Calculated properties

PET-MAD-S 1.6 (machine-learned potential) predicts that monoclinic zirconium oxide (+3% biaxial strain in the (001) plane) has an atomic volume of 12.2 Å³/atom. Measurements on unstrained ZrO2 (P21/c) find a volume of 11.73 Å³/atom (298 K, diffraction).
GGA-PBE predicts that Y6ScInN8 (P2/m) has a conduction-band effective mass of 0.24 m0.
GGA-PBEsol gives WC-type tantalum(III) nitride a Fermi-level density of states of 0.033 states/eV per atom and a relative total energy (P-62m phase taken as zero) of 3.39 meV per atom.
SCC-DFTB (tight binding) gives hcp metallic silver (started as hcp) a compression modulus of 107 GPa. Measurements on Ag (fcc, Fm-3m) find a bulk modulus of 100.7 GPa.
DFT-LDA predicts that TiVO4 (I-4m2, No. 119) (started as Pmn21) has a magnetic moment per atom of 0.14 Bohr magnetons per atom.
r²SCAN predicts that GeSi2O6 (C222) (+1% uniaxial strain along [100], other dimensions held) has a mean nearest-neighbor separation of 1.626 Å, a shortest Si–X distance (X in the first shell) of 1.612 Å and a maximum first-shell bond length around silicon of 1.614 Å.
CHGNet 0.3.0 (machine-learned potential) predicts that a sheet of Bi2SeTe2 (remark: without LO-TO splitting) has a highest Γ-point phonon frequency of 110 cm-1.
r²SCAN gives LaPb3 (Pm-3m, No. 221) (on the lattice of LaIn3) (remark: doubtful) a density of states N(E) averaged over approximately E_F ± 0.2 eV of 0.538 states/eV per atom and an average Fermi velocity of 6.161 10⁵ m/s.
DFT-LDA gives NiCo5Pd2 (P3m1, No. 156) (+3% biaxial strain in the (0001) plane, other dimensions held) a mean nearest-neighbor separation of 2.463 Å, a shortest Co–X distance (X in the first shell) of 2.405 Å and a maximum first-shell bond length around cobalt of 2.610 Å.
HSE predicts that GeSi5 (Amm2) has a calculated minimum vertical band gap of 1.154 eV.
r²SCAN gives Pb2ScNbO6 (PSN) (Pmm2, No. 25) a calculated minimum vertical band gap of 2.671 eV. Measurements on Pb2ScNbO6 (alloy, Pm-3m) find a band gap of 3.2 eV (optical absorption edge).
DFT-LDA predicts that YNiC2 (Amm2) (-3% biaxial strain in the (001) plane) has an atomic volume of 11.1 Å³/atom.
SevenNet-0 (machine-learned potential) predicts that anti-K2NiF4-type Sr4P2O has an elastic stiffness coefficient c44 of 26.96 GPa, a Poisson's ratio from the Hill-averaged bulk and shear moduli of 0.278, a polycrystalline longitudinal sound velocity of 4.743 km s⁻¹, a polycrystalline shear wave velocity of 2.631 km s⁻¹ and a Debye temperature derived from elastic moduli of 291.8 K.
GGA-PBE predicts that MgHgS2 (R3m) has a conduction-band effective mass of 0.12 m0.
GGA-PBEsol predicts that NaLaTi2O6 (sodium lanthanum titanate) (I-42m, No. 121) (+3% shear strain between [110] and [001]) has a mean nearest-neighbor separation of 2.029 Å, a shortest O–X distance (X in the first shell) of 1.901 Å and a maximum first-shell bond length around oxygen of 1.993 Å.
AM05 gives LaSnScTiO6 (F-43m, No. 216) a calculated band-gap energy of 2.33 eV.
GGA-PBEsol predicts that Cu2OSe (P-6m2) has a maximum local spin moment of 0.141 Bohr magnetons.
r²SCAN gives ordered TiSe0.5Te1.5 (P3m1, No. 156) (on the lattice of Mo2SeTe3) a calculated band-gap energy of 0.00 eV.
GGA-PBEsol gives L12 TiCo3 (Pm-3m) a frequency of the lowest Γ-point optical mode (negative values denote imaginary frequencies) of 202.4 cm-1.
PBE+D3(BJ) gives SrMg (Pm-3m, No. 221) (on the lattice of SrCd) a density of states N(E) averaged over approximately E_F ± 0.2 eV of 0.794 states/eV per atom and an average Fermi velocity of 4.813 10⁵ m/s.
PBEsol+D3 gives In2GaP3 (Imm2, No. 44) (+1.6% uniaxial strain along [010]) an atomic volume of 23.4 Å³/atom.
GGA-PBE gives CdSn2ZnO4 (Imm2) a unit-cell edge length a of 5.597 Å, a b-axis lattice constant of 5.698 Å, a cell parameter along the c axis of 9.351 Å, a crystal density of 5.337 g/cm³ and a mean nearest-neighbor separation of 2.120 Å.
DFT-LDA predicts that Ta2O5 (tantalum(V) oxide) (Pmm2, No. 25) (at 10 GPa) has a maximum first-shell bond length around oxygen of 2.114 Å and a volumetric change of -4.056 %.
r²SCAN predicts that LiLaCdP2 (Pmmm, No. 47) (remark: doubtful) has a density of states N(E) averaged over approximately E_F ± 0.2 eV of 0.236 states/eV per atom.
GGA-PBE predicts that ZrWO2 (P-6, No. 174) (at 8 GPa) has a volumetric change of -3.443 %.
GGA-PBEsol gives GaAlO3 (R-3) a ΔH_f of -2.52 eV atom⁻¹.
PBE+D2 gives Co2FeAl (Fm-3m) (remark: doubtful) a density of states N(E) averaged over approximately E_F ± 0.2 eV of 0.261 states/eV per atom and a spin polarization around the Fermi energy of 62.45 %.
GGA-PBEsol predicts that AgSrAs (P42/mmc) has a ΔH_f of -0.52 eV atom⁻¹.
LAK predicts that ordered Ge0.25Si0.75O2 (C2, No. 5) has a calculated band-gap energy of 5.40 eV.
PET-MAD-S 1.6 (machine-learned potential) gives InAl6Sb5As2 (Imm2) (remark: without LO-TO splitting) a highest Γ-point phonon frequency of 346 cm-1.
PET-OMat-S (machine-learned potential) predicts that KEuAu2As2 (P-3m1, No. 164) has a compression modulus of 41 GPa.
PET-MAD-S 1.6 (machine-learned potential) predicts that NaSrP (P-62m, No. 189) (+1% biaxial strain in the (0001) plane) (remark: without LO-TO splitting) has a highest Γ-point phonon frequency of 251 cm-1.